Simulation summary

formula, space group, system, theory, remark, result, lab value
Pb3SnO, Pm-3m, -, PBE, doubtful, electronic density of states near the Fermi level (within about 0.2 eV) 0.312 states/eV per atom, -
MnCoAgSn, F-43m, -, WC, -, electronic density of states near the Fermi level (within about 0.2 eV) 0.800 states/eV per atom; average electron speed at the Fermi level 3.718 10⁵ m/s; spin polarization P close to the Fermi level -38.00 %; largest local spin magnetic moment μ_spin 3.402 μ_B, -
NaAg4P2, R-3m, -, PBEsol, -, electronic density of states near the Fermi level (within about 0.2 eV) 0.280 states/eV per atom, -
Cu4In3Sn, Pmm2, "ε = +2.4% along [001], all other strain components zero", r2SCAN, -, electronic density of states near the Fermi level (within about 0.2 eV) 0.300 states/eV per atom; uniaxial stress σ (positive in tension) 3.449 GPa, -
Nb2SiC, P4/mmm, -, r2SCAN, -, electronic density of states near the Fermi level (within about 0.2 eV) 0.498 states/eV per atom; average electron speed at the Fermi level 6.077 10⁵ m/s, -
Si2CGe, Pmn21, biaxially strained by -0.75% in the (001) plane, PBE, -, electronic density of states near the Fermi level (within about 0.2 eV) 0.116 states/eV per atom; ⟨σ_∥⟩ (tension positive) -1.619 GPa, -
TiCuSn, P63mc, +1.5% shear strain between [1-100] and [11-20], PBEsol, -, electronic density of states near the Fermi level (within about 0.2 eV) 0.517 states/eV per atom; energy difference ΔE with respect to the unstrained lattice 0.686 meV per atom; shearing stress 0.888 GPa, -
HfVN2F2, Pm, +0.75% shear strain between [100] and [010], PBEsol, -, electronic density of states near the Fermi level (within about 0.2 eV) 0.421 states/eV per atom; spin polarization P close to the Fermi level 99.91 %; largest local spin magnetic moment μ_spin 0.764 μ_B; energy difference ΔE with respect to the unstrained lattice -0.160 meV per atom; shearing stress -0.529 GPa, -
FeRhPtAl, Pmmm, -, RPBE, -, electronic density of states near the Fermi level (within about 0.2 eV) 0.716 states/eV per atom; average electron speed at the Fermi level 3.041 10⁵ m/s; spin polarization P close to the Fermi level -68.14 %; largest local spin magnetic moment μ_spin 2.958 μ_B, -
Co5Ni, P2/m, +1.5% biaxial strain in the (001) plane, PBEsol, -, electronic density of states near the Fermi level (within about 0.2 eV) 1.122 states/eV per atom; spin polarization P close to the Fermi level -73.38 %; largest local spin magnetic moment μ_spin 1.673 μ_B; ⟨σ_∥⟩ (tension positive) 7.192 GPa, -
CuBaH3, Pm-3m, -, LDA, doubtful, electronic density of states near the Fermi level (within about 0.2 eV) 0.067 states/eV per atom, -
SnHgTeSe, -, "2D sheet, uniaxially strained in-plane by +0.75%, normal to a shortest lattice vector", LDA, "doubtful: the k-mesh, or the interpolation on it, may be too coarse", electronic density of states near the Fermi level (within about 0.2 eV) 0.376 states/eV per atom, -
InBiS2, P-6m2, -, PBE, -, electronic density of states near the Fermi level (within about 0.2 eV) 0.210 states/eV per atom; average electron speed at the Fermi level 4.062 10⁵ m/s, -
ordered NbS1.5Se0.5, P3m1, biaxially strained by -2% in the (0001) plane, GFN1-xTB (tight binding), -, electronic density of states near the Fermi level (within about 0.2 eV) 1.425 states/eV per atom; energy difference ΔE with respect to the unstrained lattice 4.392 meV per atom; ⟨σ_∥⟩ (tension positive) -2.405 GPa, -
InSbSTe2, R3m, -, revTPSS, -, electronic density of states near the Fermi level (within about 0.2 eV) 0.534 states/eV per atom, -
PdNi3Ge4, Pm, -, LDA, -, electronic density of states near the Fermi level (within about 0.2 eV) 0.326 states/eV per atom, -
NbMoN2, P-3m1, +3% [1-100]/[0001] shear strain, PBEsol, -, electronic density of states near the Fermi level (within about 0.2 eV) 0.387 states/eV per atom; energy difference ΔE with respect to the unstrained lattice 8.045 meV per atom; shearing stress 8.476 GPa, -
YAlAs2, P4/mmm, constrained to the ScAlAs2 lattice, PBEsol, doubtful, electronic density of states near the Fermi level (within about 0.2 eV) 0.208 states/eV per atom, -
GaNbSe2Te2, P-6m2, -, vdW-DF-cx, -, electronic density of states near the Fermi level (within about 0.2 eV) 1.136 states/eV per atom, -
TiW4Ru5, P4/mmm, -, AM05, -, electronic density of states near the Fermi level (within about 0.2 eV) 0.840 states/eV per atom, -
MnP-type iron monoarsenide, Pnma, biaxially strained by -1.2% in the (010) plane, PBE, doubtful, electronic density of states near the Fermi level (within about 0.2 eV) 0.362 states/eV per atom, -
InSbS4, Cmmm, at 8 GPa, PBE, doubtful, electronic density of states near the Fermi level (within about 0.2 eV) 0.140 states/eV per atom, -
ZrTaSiGe, Pmmm, at 12 GPa, PBE, -, electronic density of states near the Fermi level (within about 0.2 eV) 0.427 states/eV per atom, -
Ag2PdSn, F-43m, constrained to the Ag2NiSn lattice, optB88-vdW, -, electronic density of states near the Fermi level (within about 0.2 eV) 0.301 states/eV per atom; average electron speed at the Fermi level 10.97 10⁵ m/s, -
fluorite-type scandium(II) hydride, -, -, PBE, -, electronic density of states near the Fermi level (within about 0.2 eV) 0.231 states/eV per atom; average electron speed at the Fermi level 5.710 10⁵ m/s, -
Sr2HfNbO6, P4/mmm, at 6 GPa, WC, -, electronic density of states near the Fermi level (within about 0.2 eV) 0.209 states/eV per atom, -
Hf3RuN4, R-3m, -, LDA, -, electronic density of states near the Fermi level (within about 0.2 eV) 0.244 states/eV per atom, -
RuNbO4, I-4m2, -, PBE+U, -, electronic density of states near the Fermi level (within about 0.2 eV) 0.585 states/eV per atom, -
TiNbC2, R-3m, -, LAK, -, electronic density of states near the Fermi level (within about 0.2 eV) 0.295 states/eV per atom; average electron speed at the Fermi level 6.691 10⁵ m/s, -
Ag3NiAl4, R3, constrained to the Pt3NiAl4 lattice, PW91, -, electronic density of states near the Fermi level (within about 0.2 eV) 0.227 states/eV per atom, -
HoSb, Fm-3m, -, PBEsol, -, electronic density of states near the Fermi level (within about 0.2 eV) 8.834 states/eV per atom; average electron speed at the Fermi level 0.321 10⁵ m/s; spin polarization P close to the Fermi level -96.51 %; largest local spin magnetic moment μ_spin 3.607 μ_B, "ordered moment = 9.3 μB (powder, for Ho, neutron diffraction)"
dihafnium silicide, R-3m, -, rev-vdW-DF2, -, electronic density of states near the Fermi level (within about 0.2 eV) 0.405 states/eV per atom; average electron speed at the Fermi level 3.171 10⁵ m/s, -